DFT results

Task: estimate the HSE06@PBE result for Mg3SnGe2Si2N8 (P1, triclinic).
Answer: theoretical band gap 2.69 eV

Q: What does rSCAN give for ordered Sn1.5Ge3.5C (Cm, monoclinic) (remark: doubtful: it includes the strain energy of another functional's geometry)?
A: The formation energy is 0.47 eV/atom.

Q: What does LAK give for Ti (Fm-3m)?
A: The density of states within about 0.2 eV of the Fermi level is 1.484 states/eV per atom, the mean Fermi velocity is 3.339 10⁵ m/s, the shear modulus (Hill average) is 44.11 GPa, the Young's modulus (Hill average) is 116.5 GPa, the elastic constant C11 is 135.7 GPa and the elastic constant C12 is 93.86 GPa.
As measured, Ti (P63/mmc) has a shear modulus of 45 GPa (298 K, annealed) and a Young's modulus of 105 GPa (293 K).

Q: What does DFT (r2SCAN) give for intermetallic MnFe2Ni9 (Cmmm, orthorhombic)?
A: The net magnetic moment is 1.37 μB/atom.

Q: What does GFN1-xTB (tight binding) give for ordered In0.5Ga0.5P (Pmn2_1, orthorhombic) (uniaxial [100] strain of -2%)?
A: The energy relative to the unstrained cell is 2.671 meV/atom and the uniaxial stress, positive in tension is -1.823 GPa.

Task: estimate the PET-MAD-S 1.6 (machine-learned potential) result for indium scandium aluminum nitride (InScAlN3) (P3m1, trigonal).
Answer: volume 13.4 Å³/atom

Q: What does revPBE+D3(BJ) give for magnesium cadmium zinc oxide (MgCd3Zn4O8) (P3m1, trigonal) ((0001)-plane biaxial strain: -2%)?
A: The theoretical smallest direct gap is 0.534 eV.

Task: estimate the HSEsol result for Pb3SnS2Se2 (Pmmm).
Answer: theoretical band gap 0.24 eV

Task: estimate the SevenNet-l3i5 (machine-learned potential) result for Sn2GeSiO8 (Pmmm).
Answer: volume 10.7 Å³/atom

Q: What does DFT-PBE give for TlAl2CP (P4mm, tetragonal) (remark: doubtful: the gap is so narrow that the bands may be crossed or inverted)?
A: The theoretical smallest direct gap is 0.868 eV.

Task: estimate the DFT-PBEsol result for ordered W0.5Mo0.5O3 (Cmm2, orthorhombic) (Cmm2 configuration 1 as starting geometry).
Answer: volume 13.9 Å³/atom

Q: What does DFT (LDA) give for ordered NaMg0.5Cd0.5 (P6_3/mmc, hexagonal) (uniaxial [1-100] strain of +4.5%)?
A: The volume is 26.0 Å³/atom.

Q: What does DFT (LDA) give for Si3Ge8C (Pm, monoclinic)?
A: The mean distance from the Si site to its first shell of neighbours is 2.300 Å.

Task: estimate the SevenNet-0 (machine-learned potential) result for strontium titanium niobium oxide (Sr2TiNbO6) (P4/mmm, tetragonal).
Answer: volume 13.0 Å³/atom

Q: What does DFT-PBEsol give for ZrO2 (Pca21) (at 7.5 GPa)?
A: The volume is 10.9 Å³/atom.
Experimentally, ZrO2 (Pca21) at ambient pressure has a volume of 11.28 Å³/atom (diffraction).

Task: estimate the SevenNet-l3i5 (machine-learned potential) result for intermetallic IrCo5 (Amm2, orthorhombic) ((100)-plane biaxial strain: -1%).
Answer: volume 11.5 Å³/atom